According to MACE-MPA-0+D3(BJ) (machine-learned potential), cristobalite-like boron phosphate ((001) plane strained biaxially by +0.75%) has an average volume per atom of 10.7 Å^3/atom. In the lab, unstrained BPO4 (I-4) shows a volume of 10.38 Å³/atom (diffraction). According to SevenNet-0 (machine-learned potential), WAlB3 [Cm] has an average volume per atom of 10.3 Å^3/atom. According to PET-OMat-S (machine-learned potential), GeSb2S2Te2 [Cm] (at 1.5 GPa) has an average volume per atom of 28.5 Å^3/atom. According to DFT (PBEsol), HfTiGe2Si2 [C2] ((001) plane strained biaxially by +2.4%) has an average volume per atom of 16.2 Å^3/atom. According to DFT (PBE), Ag4CuNiSn2 [Pm] ((100) plane strained biaxially by +1.6%) has an average volume per atom of 17.8 Å^3/atom. At the MACE-MPA-0 (machine-learned potential) level, Ca3NbCAs2 [P-6m2] shows an average volume per atom of 22.7 Å^3/atom. At the PBE+D3(BJ) level, TaWS2Se2 [P3m1] shows an average volume per atom of 19.3 Å^3/atom. According to RPBE, SiGe [I-4m2] has an average volume per atom of 22.6 Å^3/atom.